Calculated properties

PBE predicts that Cs2CoSe2 (Ibam) (remark: not the ground state) has a total magnetic moment per atom of 0.6 μB per atom.
PET-OMAD-S (machine-learned potential) predicts that ZnSiN2 (R3m) (-1.6% biaxial strain in the (0001) plane) has a minimum optical phonon frequency ω$_{min}$ at the Γ point (imaginary modes negative) of 141.7 1/cm.
r2SCAN+D3(BJ) predicts that magnesium zinc oxide (MgZn$_4$O$_5$) (R3m) (remark: doubtful: it includes the strain energy of another functional's geometry) has an E$_f$ of -1.9 eV per atom.
PBEsol gives intermetallic Lu$_2$AgTl (Fm$\bar{3}$m) (pressure: 1.5 GPa) (remark: without LO-TO splitting) a highest-frequency Γ mode without LO–TO splitting of 108 1/cm.
r2SCAN predicts that cobalt nickel silicide (Co$_2$NiSi$_6$) (P$\bar{3}$m1) ((0001)-plane biaxial strain: -3.6%) (remark: without LO-TO splitting) has a highest-frequency Γ mode without LO–TO splitting of 416 1/cm.
PBE predicts that Ge$_3$Si$_3$N$_8$ (Cc) (remark: doubtful) has a direction-averaged hole mass m$_h$ (harmonic mean) of 1.512 m0.
HSE06 gives SrPbAsI (Pmm2) a calculated direct gap E$_g$,dir of 1.635 eV.
PBEsol predicts that tungsten chromium molybdenum oxide (W$_2$CrMoO$_{12}$) (Imm2) (pressure: 8 GPa) has a maximum distance from Mo to its first-shell neighbors of 1.873 Å and a ΔV/V of -5.502 %.
HSE03 gives TiO2 (P6422) a calculated E$_{gap}$ of 4.8 eV. When TiO2 (anatase, I41/amd) is measured, the band gap is 3.26 eV.
PBEsol gives yttrium nickel oxide (Y$_2$NiO$_4$) (I4/mmm) a cell volume per atom of 12 Å³ per atom.
PBEsol predicts that L11 NiCu (R-3m) (remark: doubtful) has a N(E) within ~0.2 eV of E$_F$ of 0.855 states/eV per atom.
rigid-ion Morse (force field) predicts that Ba2SrTi3O9 (Pmm2) (remark: doubtful) has a polycrystalline shear modulus in the Voigt-Reuss-Hill approximation of 89.60 GPa, a Hill-averaged Young's modulus of 227.5 GPa, a Poisson's ratio (Hill) of 0.270, an aggregate compressional wave velocity V$_P$ of 7.045 km s⁻¹, an aggregate shear-wave velocity V$_S$ of 3.957 km s⁻¹ and a Debye temperature derived from elastic moduli of 563.8 K.
PBEsol gives titanium tungsten arsenide (TiWAs$_2$) (Imm2) ((010)-plane biaxial strain: -1%) a unit-cell edge length a of 3.296 Å, a b of 3.426 Å, a unit cell dimension c of 11.28 Å, a density ρ of 9.949 g cm⁻³, a mean nearest-neighbor separation of 2.529 Å and a distance from arsenic to the closest atom in its first coordination shell of 2.520 Å.
MACE-MPA-0 (machine-learned potential) predicts that manganese cobalt gallium germanide (Mn$_3$Co$_6$Ga$_2$Ge) (P$\bar{3}$m1) has a B$_0$ of 177 GPa.
LDA predicts that AlB$_2$N$_3$ (Cm) (pressure: 2 GPa) has a calculated direct gap E$_g$,dir of 2.926 eV.
WC gives β-SbO2 (C2/c) a calculated E$_{gap}$ of 2.2 eV. When SbO2 (Pna21) is measured, the band gap is 3.26 eV (powder, UV-vis absorption at room temperature).
MACE-MPA-0 (machine-learned potential) gives TiPt$_3$Si$_3$Ge (Pm) an E$_f$ of -0.6 eV per atom.
r2SCAN predicts that indium monosulfide (I4/mcm) (+2.25% axial strain in the [110] direction) has a unit-cell edge length a of 7.928 Å, a unit cell dimension c of 6.596 Å, a density ρ of 4.709 g cm⁻³, a mean nearest-neighbor separation of 2.695 Å, a distance from sulfur to the closest atom in its first coordination shell of 2.492 Å and a maximum distance from S to its first-shell neighbors of 2.497 Å. Measurements on unstrained InS (Pnnm) find a density of 5.18 g/cm³.
PET-MAD-S 1.6+D3(BJ) (machine-learned potential) gives tantalum arsenide (I4$_1$md) (using the TaP cell parameters) a B$_0$ of 287 GPa.
GFN1-xTB (tight binding) gives gamma-silicon nitride (Fd$\bar{3}$m) (shear strain of +1.8% between the [001] and [110] directions) a calculated direct gap E$_g$,dir of 4.314 eV. As measured, unstrained Si3N4 (c (cubic), Fd-3m) has a band gap of 4.8 eV.
PBE gives gallium vanadate (Cmmm) a unit-cell edge length a of 6.357 Å, a b of 6.704 Å, a unit cell dimension c of 2.883 Å, a density ρ of 4.992 g cm⁻³ and a mean nearest-neighbor separation of 1.895 Å.
PBEsol predicts that SrNb2O6 (P4/mmm) (+0.75% biaxial strain in the (001) plane) has a minimum optical phonon frequency ω$_{min}$ at the Γ point (imaginary modes negative) of -157.6 1/cm, an ε$_∞$ (isotropic average) of 6.137, a directionally averaged long-wavelength refractive index of 2.477 and a Δn (n$_e$ − n$_o$) of -0.024.
PET-OMat-S (machine-learned potential) gives CrTi$_6$C$_4$Zr (P$\bar{6}$m2) a second-order elastic constant C$_{44}$ of 37.10 GPa, a Poisson's ratio (Hill) of 0.367, an aggregate compressional wave velocity V$_P$ of 6.455 km s⁻¹, an aggregate shear-wave velocity V$_S$ of 2.955 km s⁻¹ and a Debye temperature derived from elastic moduli of 421.8 K.
PET-OMat-S (machine-learned potential) predicts that scandium tantalate (I$\bar{4}$m2) (-1.5% axial strain in the [100] direction) has a cell volume per atom of 13 Å³ per atom.